DFT results

| compound | space group | case | theory | remark | calculated band gap [eV] | expt. |
|---|---|---|---|---|---|---|
| tetragonal Zn$_{2}$RuHf$_{3}$ (110) | P4/mmm | thickness t = 9.1 Å | DFT (PBEsol) | - | 0.0 | - |
| tetragonal silver zinc phosphate (100) | I-4 | thickness t = 10.2 Å | DFT (r2SCAN) | - | 2.5 | - |
| orthorhombic Bi$_{2}$OS$_{2}$ | Cmc2$_{1}$ | - | GW (G₀W₀@r2SCAN) | - | 2.0 | Bi2OS2 (tetragonal layered, CeOBiS2 type, P4/nmm): band gap 0.99 eV (powder, diffuse reflectance) |
| rhombohedral TaAu$_{3}$SeS$_{3}$ | R3m | - | rSCAN | - | 0.6 | - |
| rhombohedral NiBaGe$_{2}$ (11-20) | R-3m | thickness t = 14.2 Å | hybrid DFT (HSE06) | - | 0.0 | - |
| tetragonal Ga$_{3}$CuP$_{2}$S$_{2}$ | P-4m2 | - | DFT (r2SCAN) | - | 1.1 | - |
| hexagonal CoAuS$_{2}$ (11-20) | P6$_{3}$/mmc | thickness t = 6.6 Å | hybrid DFT (HSE06) | - | 1.0 | - |
| rhombohedral strontium monouranate (11-20) | R-3m | thickness t = 5.8 Å | hybrid DFT (HSE06) | - | 3.3 | - |
| KBH4 | P42/nmc | (100) surface, 7.0 Å film | PBEsol+D3(BJ) | - | 5.5 | - |
| tetragonal NiGe$_{4}$ (101) | P4/nbm | thickness t = 5.7 Å | DFT (PBEsol) | - | 0.0 | - |
| orthorhombic Co$_{5}$Mn$_{3}$ | Pmm2 | - | v2-sregTM | doubtful | 0.0 | - |
| orthorhombic CrMg$_{2}$SrN$_{4}$ (010) | Pmn2$_{1}$ | thickness t = 11.2 Å | hybrid DFT (HSE06) | - | 2.5 | - |
| trigonal MnNaCs$_{2}$H$_{6}$ | P-3m1 | - | hybrid DFT (HSE06) | doubtful: the k-points may have missed a band edge, or a crossing of bands | 2.5 | - |
| Mg3La4Sc | P4/mmm | - | HSE12s | - | 0.0 | - |
| Zn2Ge3O8 | - | (100) film, about 10 Å thick (on the ordered crystal's own axes) | hybrid DFT (HSE06) | - | 4.5 | - |
| orthorhombic ZnNi$_{2}$ScY (010) | Imm2 | thickness t = 10.4 Å | DFT (PBEsol) | - | 0.0 | - |